tetragonal AgZn2GaSe4 in I-42m, uniaxial [110] strain of +1.2%; DFT-PBEsol; energy relative to the unstrained cell: 0.694 meV/atom; uniaxial stress, positive in tension: 0.795 GPa
tetragonal Ti5MoCo4 in P4/mmm; DFT-PBEsol; formation energy: -0.35 eV per atom
Ba2PdCu in R3m; DFT-HSE06 (remark: doubtful: it includes the strain energy of another functional's geometry); formation energy: -0.40 eV per atom
MgHg2S3 in Cmc21; DFT-PBEsol (remark: doubtful); mean electronic relative permittivity: 7.333; mean lattice thermal conductivity at 300 K: 1.096 W/(m K); mean lattice thermal conductivity at 300 K with a single isotope of each element: 1.101 W/(m K); long-wavelength refractive index (mean over directions): 2.708
trigonal ordered Si0.5Ge0.5 in P3m1, biaxial ε∥ = +3%, (0001) plane; PET-MAD-S 1.6 (machine-learned potential); volume: 22.4 Å³ per atom
monoclinic Tl2LiAgThO4 in Cm; MACE-MPA-0 (machine-learned potential); volume: 22.9 Å³ per atom
WPt2 in Immm; WC; density of states within about 0.2 eV of the Fermi level: 0.556 states/eV per atom; mean Fermi velocity: 5.623 10⁵ m/s
cubic Sr2AlNbO6 in Fm-3m; SOGGA; volume: 11.7 Å³ per atom
tetragonal TaAu in P4/nmm, uniaxial [100] strain of -1.2%; EAM (force field); lowest optical phonon at the zone centre (negative if imaginary): 44.20 cm⁻¹
monoclinic Ba4AsSe2F in P2/m; DFT-r2SCAN; formation energy: -2.29 eV per atom
tetragonal BeMgZn2S4 in P-42m, biaxial ε∥ = -1%, (100) plane; DFT-HSE06; calculated band gap: 4.14 eV
InGa2Al3P6 in Pmm2; DFT-r2SCAN; electron effective mass: 0.35 electron masses
cubic Rh4Sn3Pb5 in P-43m, uniaxial [110] strain of -1.2%; DFT-HSE06; energy relative to the unstrained cell: 0.822 meV/atom; uniaxial stress, positive in tension: -1.390 GPa
hexagonal Ti6AgTe2 in P-62m; SG4; volume: 17.9 Å³ per atom
L10 CoPt in P4/mmm, -1.2% uniaxial strain along [110]; DFT-r2SCAN; volume: 13.3 Å³ per atom; vs experiment: unstrained CoPt (P4/mmm): volume = 13.34 Å³/atom (diffraction)
rhombohedral NbTi2Se6 in R-3; rVV10; lowest optical phonon at the zone centre (negative if imaginary): 83.23 cm⁻¹
orthorhombic SrAg2GaGe in Imm2; HISS; density of states within about 0.2 eV of the Fermi level: 0.321 states/eV per atom
NiPtF6 in R-3, +0.75% biaxial strain in the (10-10) plane; DFT-HSE06 (remark: without LO-TO splitting); highest zone-center phonon: 640 cm⁻¹
tetragonal Fr2MnI2Cl4 in I4/mmm; DFT-r2SCAN; volume: 34.5 Å³ per atom
trigonal WReS3Te in P3m1, strained +3.38% in shear between [0001] and [1-100]; BEEF-vdW; density of states within about 0.2 eV of the Fermi level: 0.385 states/eV per atom; energy relative to the unstrained cell: 0.354 meV/atom; shear stress: 0.151 GPa
tetragonal Cs2GaF5 in P4/mmm; r2SCAN+SOC; formation energy: -3.06 eV per atom
cubic BeO in F-43m; SCAN+rVV10; volume: 6.8 Å³ per atom; vs experiment: BeO (P63mc): volume = 6.90 Å³/atom (diffraction)
rhombohedral Ba3GeS4O in R3m; DFT-PBEsol; formation energy: -1.78 eV per atom
trigonal MgZn5O6 in P-3m1, under an applied pressure of 6 GPa; DFT-r2SCAN; static dielectric constant: 18.0
tetragonal LaY2In in P4/mmm; DFT-HSE06 (remark: doubtful: it includes the strain energy of another functional's geometry); formation energy: -0.31 eV per atom
La2SnSe4 in C2/m, on the lattice of Y2SnSe4; DFT-r2SCAN; mean distance to the nearest neighbour: 2.875 Å; mean distance from the La site to its 6 nearest neighbours: 2.967 Å
TaB2F8 in C2/m; DFT-r2SCAN (remark: doubtful: it includes the strain energy of another functional's geometry); formation energy: -2.51 eV per atom
tetragonal CsMg2GaSe4 in I-42m; r2SCAN+D3(BJ)-ATM; static dielectric constant: 8.5
orthorhombic ordered InP0.8As0.2 in Imm2; DFT-PBEsol; volume: 25.9 Å³ per atom
tetragonal SrNiSi in P4/nmm; HSE12s; density of states within about 0.2 eV of the Fermi level: 0.591 states/eV per atom
BaLaPt2Bi2 in P-3m1; DFT-PBEsol; bulk modulus: 64 GPa
FeSi in Pm-3m, +2% biaxial strain in the (111) plane, other dimensions held; LAK; density of states within about 0.2 eV of the Fermi level: 0.147 states/eV per atom; energy relative to the unstrained cell: 14.23 meV/atom; mean in-plane stress, positive in tension: 10.57 GPa